Calculated properties

* Ga3AlP3As in Cm, +3% biaxial strain in the (001) plane: PET-OMat-S+D3(BJ) (machine-learned potential) average volume per atom 21.6 A^3/atom
* L10 NiPt in P4/mmm, spins ferromagnetic: PBEsol total magnetic moment per atom 0.51 Bohr magnetons per atom [observed: Ni0.5Pt0.5 (alloy, Fm-3m): saturation moment per atom 0.22 μB (average moment per atom)]
* stannic oxide (SnO2) in #137: HSE06@PBE theoretical Eg (direct) 2.621 eV [observed: SnO2 (P42/mnm): band gap 3.5 eV (approximate)]
* cubic disodium tungstate, under an applied pressure of 10 GPa: HSE06@PBE theoretical Eg 6.98 eV
* BP in P-6m2: GFN1-xTB (tight binding) stiffness matrix element C33 22.85 GPa, stiffness matrix element C44 1.22 GPa
* L10 PdAu: SCAN (remark: doubtful: it includes the strain energy of another functional's geometry) E − E(P4/nmm ordering) -42.40 meV/atom
* tetragonal perovskite BTO: PBEsol lowest ω_opt(Γ) (< 0 if imaginary) -116.5 cm^-1, mean clamped-ion dielectric constant 6.198, direction-averaged n(0) 2.490 [observed: electronic permittivity 5.8 (from n squared), refractive index 2.4 (average index)]
* Ta2MoCd in Fm-3m: r²SCAN lowest ω_opt(Γ) (< 0 if imaginary) 116.7 cm^-1
* KBiSn2O6 in #38, uniaxial strain ε = -1% along [010]: PBE hole effective mass (harmonic mean over directions) 1.633 m_0, strain energy per atom 0.873 meV/atom, stress along the uniaxial loading direction (positive for tension) -1.766 GPa
* barium orthotitanate (Ba2TiO4) in #139: PBEsol theoretical Eg (direct) 1.972 eV
* germanium monotelluride (GeTe), 2D form, biaxial in-plane strain ε = +2%: r²SCAN average nearest-neighbor distance 2.712 Å, vertical height h between the lowest and highest atoms 2.847 Å, minimum distance from Te to its nearest neighbors 2.712 Å, largest Te–ligand distance in the first coordination shell 3.476 Å
* CoFe in #38, uniaxial strain ε = -1.5% along [001]: PBEsol density of states N(E) averaged over approximately EF ± 0.2 eV 0.901 states/eV per atom, spin polarisation near the Fermi level -62.39 %, maximum local spin moment 2.708 Bohr magnetons [observed: unstrained CoFe (CuZn type, Pm-3m): ordered moment 3 μB (for Fe, ordered state)]
* VCr3Si4 in #146, +0.8% (0001) biaxial strain: PET-OMat-S (machine-learned potential) average volume per atom 12.5 A^3/atom
* α-sodium disulfide, under an applied pressure of 1 GPa: PBE+D3 average volume per atom 21.4 A^3/atom [observed: NaS (R-3m) at ambient pressure: volume 26.23 Å³/atom (diffraction)]
* Ge3Si in #115, uniaxial [001] strain of +2%, laterally clamped: rev-vdW-DF2 lowest ω_opt(Γ) (< 0 if imaginary) 84.27 cm^-1
* strontium digallide (SrGa2) in #191: optB88-vdW lowest ω_opt(Γ) (< 0 if imaginary) 67.06 cm^-1
* rock-salt sodium hydride: GW (G0W0@LDA) theoretical Eg 5.91 eV
* CoPdCu in #164: WC total magnetic moment per atom 0.64 Bohr magnetons per atom
* MgHgO2 in #156: PET-OMat-S (machine-learned potential) average volume per atom 15.0 A^3/atom
* TiW in Pmmn: EAM (force field) (remark: doubtful: it relaxed to a cell whose proportions differ from the given one's by over 8%) average volume per atom 17.6 A^3/atom
* Ge2SiN4 in #6, uniaxial strain ε = -1% along [010]: LDA strain energy per atom 1.573 meV/atom, stress along the uniaxial loading direction (positive for tension) -4.336 GPa
* HfZrO4 in C2/m, -1% biaxial strain in the (010) plane: PBE average volume per atom 10.9 A^3/atom
* VAlB4 in #47: LAK average volume per atom 8.1 A^3/atom
* CdPSe3, sheet: PBEsol lowest ω_opt(Γ) (< 0 if imaginary) 14.32 cm^-1
* Heusler MnNi2Ge in Fm-3m, at 5 GPa: SCAN theoretical Eg 0.00 eV
* Ta2WCo9 in #160: EAM (force field) bulk modulus K 212 GPa
* AuGaSi in #216: PBE theoretical Eg 0.00 eV
* Sc4InAl2N7 in R3m, +0.75% uniaxial strain along [1-100]: PBE average lateral strain -0.176 %
* LaTi2SbO6 in Cm: MACE-MPA-0 (machine-learned potential) ΔEf -2.76 eV per atom
* MgZn2S2Se in #156: r²SCAN+D3(BJ)-ATM average volume per atom 21.4 A^3/atom
* Sr2ZrRuO6 in #12, uniaxial strain ε = -2.4% along [001]: WC density of states N(E) averaged over approximately EF ± 0.2 eV 0.267 states/eV per atom, spin polarisation near the Fermi level -94.54 %, maximum local spin moment 1.316 Bohr magnetons
* ScYN2 in P4/mmm, on the lattice of ScInN2: PBEsol stiffness matrix element C44 144.8 GPa